Q: What does r2SCAN+rVV10 give for oxygen substituting for nitrogen (ON) (site 3 of 4) in AlSc5N6 (P2/m, monoclinic) (1 out of 12) (remark: doubtful: it includes the strain energy of another functional's geometry)?
A: The substitution energy E_sub is -2.9 eV.

Q: What does DFT (LDA) give for the Mo2WSi6 (0 0 1) surface (C222, orthorhombic) (thickness t = 19.6 Å)?
A: The γ_surf is 2.3 J/m^2.

Q: What does PET-MAD-S 1.6 (machine-learned potential) give for the (1 0 0) facet of low cristobalite (SiO2) (thickness t = 10.1 Å)?
A: The γ_surf is 2.2 J/m^2.
As measured, SiO2 (phase not stated) has a mean surface energy of 0.3 J/m².

Q: What does PET-OMat-S (machine-learned potential) give for Al3Ga4BN4As4 (P3m1, trigonal)?
A: The K0 is 95 GPa.

Task: estimate the AM05 result for ZnTi2Si (Pmmm, orthorhombic).
Answer: volume per atom 14 Å³ per atom

Q: What does DFT-PBE give for CrSi2 (I4/mmm, tetragonal)?
A: The volume per atom is 12 Å³ per atom.
When CrSi2 (P6422) is measured, the volume is 12.02 Å³/atom (diffraction).

Task: estimate the rSCAN result for a neutral nitrogen antisite on the carbon site (NC) in Ti2CN (R-3m, rhombohedral) (calculated in a cell of 28 atoms).
Answer: DOS near EF (about ±0.4 eV) 0.324 states/eV per atom

Q: What does DFT (LDA) give for the (010) surface of Sn2STe (Cm) (6.4 Å film)?
A: The VBM depth below vacuum is 4.4 eV.

Q: What does LAK give for SnGeBi2Sb2Te8 (C2/m, monoclinic) (remark: doubtful: it includes the strain energy of another functional's geometry)?
A: The mixing energy relative to GeBiSbTe4 and SnBiSbTe4 in the C2/m structure is 3.589 meV per atom.

Q: What does PET-OMat-S (machine-learned potential) give for the (11-20) surface of PrHg2 (P6/mmm) (5.1 Å film) (remark: not the ground state)?
A: The γ_surf is 0.7 J/m^2.

Q: What does DFT-PBEsol give for tellurium substituting for bromine (TeBr) in wurtzite AgBr (1 out of 24) (remark: doubtful)?
A: The net spin magnetic moment per cell is 0.326 Bohr magnetons and the highest spin moment of any atom is 0.050 Bohr magnetons.

Q: What does DFT-PBE give for a neutral O interstitial in 9R-ZnS (R3m) (24-atom cell)?
A: The largest displacement magnitude among host-lattice atoms is 0.445 Å.

Task: estimate the DFT-PBEsol result for a neutral vacant selenium site (VSe) in HgMg3S3Se (Pm, monoclinic) (calculated in a cell of 32 atoms).
Answer: mean outward NN displacement Δr around the defect -0.149 Å and largest displacement magnitude among host-lattice atoms 0.998 Å

Task: estimate the SevenNet-0 (machine-learned potential) result for the AlNiZr (10-10) surface (P-62m, hexagonal) (thickness t = 6.0 Å).
Answer: γ_surf 1.8 J/m^2

Q: What does DFT-PBEsol give for a neutral vacant nitrogen site (VN) (site 4 of 4) in Ge3N4 (P31c, trigonal) (calculated in a cell of 28 atoms) (remark: doubtful: the moment doesn't fit the electron count, so bands are partly filled on this k-mesh)?
A: The net spin magnetic moment per cell is 0.552 Bohr magnetons and the highest spin moment of any atom is 0.027 Bohr magnetons.

Task: estimate the SCAN result for a neutral vacant sulfur site (VS) (site 2 of 2) in PbBaS2O8 (Pmc2_1, orthorhombic) (24-atom host supercell, chemical potentials taken from the elemental phases) (remark: doubtful: it includes the strain energy of another functional's geometry).
Answer: energy of formation 9.5 eV

Q: What does rSCAN give for ScBiAlGaO6 (R3) (remark: doubtful: it includes the strain energy of another functional's geometry)?
A: The mixing energy relative to ScBiAl2O6 and ScBiGa2O6 in the R3 structure is 8.708 meV per atom.

Q: What does DFT-PBEsol give for the (100) surface of WMo (Cmmm) (7.9 Å film)?
A: The electron work function is 4.2 eV.

Task: estimate the DFT (LDA) result for a sheet of 6R-PbI2 (R-3m) (1 layer).
Answer: VBM depth below vacuum 6.4 eV

Q: What does PET-MAD-S 1.6 (machine-learned potential) give for TiHf2N3 (P-3m1, trigonal)?
A: The heat of formation is -1.9 eV/atom.

Task: estimate the DFT-PBEsol result for NaK3Se2O6 (P-3, trigonal).
Answer: hole effective mass (harmonic mean over directions) 2.035 m₀, modulus of rigidity (Hill average) 14.07 GPa, Young's modulus E in the Hill approximation 36.50 GPa, elastic stiffness coefficient c11 59.35 GPa, elastic stiffness coefficient c12 26.26 GPa and elastic stiffness coefficient c13 12.23 GPa

Task: estimate the DFT-PBE result for a neutral vacant tungsten site (VW) (site 3 of 6) in MoW6N7 (Cm, monoclinic) (calculated in a cell of 42 atoms).
Answer: mean outward NN displacement Δr around the defect 0.030 Å and largest displacement magnitude among host-lattice atoms 0.135 Å

Q: What does DFT-PBEsol give for Ga6PN5 (P31m, trigonal)?
A: The hole effective mass (harmonic mean over directions) is 0.395 m₀, the modulus of rigidity (Hill average) is 90.75 GPa, the Young's modulus E in the Hill approximation is 229.2 GPa, the highest Gamma-point phonon wavenumber of the calculated cell is 646.4 cm^-1, the mixing energy relative to GaN and GaP in the P63mc structure is 103.6 meV per atom and the Poisson's ratio (Hill) is 0.263.

Q: What does DFT-PBEsol give for InAl3P3As (Cm)?
A: The a is 6.885 Å, the lattice parameter b is 3.976 Å, the unit-cell parameter c is 13.20 Å, the crystallographic density Dx is 3.394 g cm⁻³, the average distance from each atom to its closest neighbor is 2.400 Å and the average distance between In and its 4 nearest neighbours is 2.503 Å.